HSE gives Na2LiSbSe3 in No. 19 a calculated least direct gap of 2.73 eV. Experimentally, CdGa2S4 (I-4) has an electron mass of 0.21 m_e (single crystal, along c, 10 K, analysis of measured exciton spectra) and a hole mass of 0.59 m_e (single crystal, 10 K, analysis of measured exciton spectra). r²SCAN gives cadmium thiogallate (CdGa2S4) a density-of-states mass of the electrons of 0.24 mₑ, an electron mass in the lightest direction of 0.23 mₑ, an electron mass in the heaviest direction of 0.29 mₑ, an electrons' distance to the next band at their edge of 1.21 eV, a density-of-states mass of the holes of 5.07 mₑ and a hole mass in the lightest direction of 1.21 mₑ.